compound; space group; case; lab value; method; result
C54 TiSi₂; Fddd, No. 70; +2% (001) biaxial strain, out-of-plane dimension fixed; unstrained TiSi2 (Fddd): plasma energy = 4.2 eV (Drude fit to optical constants); GGA-PBEsol; "N(E) within ~0.2 eV of EF 0.366 states/eV per atom; directionally averaged bare plasma frequency 4.992 eV; product of resistivity and electron mean free path, averaged over directions 12.83 10⁻¹⁶ Ω m²; strain energy Es 11.93 meV atom⁻¹; mean in-plane stress σ∥ (positive = tensile) 6.608 GPa"
Ti₃RuOs₂; P3̄m1, No. 164; -; -; PET-OMAD-S (machine-learned potential); "Voigt–Reuss–Hill shear modulus 114.0 GPa; E_Hill 292.4 GPa; largest normal-mode wavenumber at the simulation cell's Brillouin-zone center 282.9 cm-1; alloy formation enthalpy from the Pm3̄m parent compounds TiOs and TiRu -0.156 meV atom⁻¹; ν (Hill average) 0.283; longitudinal acoustic velocity (polycrystalline average) 5.570 km/s"
MgAl₇; P6̄m2, No. 187; -; -; PBE+D3; calculated E_gap 0.0 eV
antifluorite Mg₂Sn; Fm3̄m, No. 225; +1.5% isotropic strain within the (001) plane; unstrained Mg2Sn (Fm-3m): volume = 25.80 Å³/atom (diffraction); PET-MAD-S 1.6 (machine-learned potential); cell volume per atom 26 A^3/atom